Calculated properties

According to DFT (r2SCAN), cubic Laves phase GdRh2 has an enthalpy of formation of -0.7 eV atom⁻¹. Measurements on it find a formation enthalpy of -196.2 kJ/mol, or -0.6778 eV/atom (powder, direct synthesis calorimetry). At the r2SCAN+D3 level, YAg (space group Pm-3m) shows an enthalpy of formation of -0.3 eV atom⁻¹. As measured, it has a formation enthalpy of -53.6 kJ/mol. At the optB88-vdW level, Ba3P3O10Cl (space group Pca21) shows an enthalpy of formation of -2.9 eV atom⁻¹. At the HSE06+D3 level, NiSO4·H2O (space group C2/c) (remark: D3 may have made this false) shows an enthalpy of formation of -1.4 eV atom⁻¹.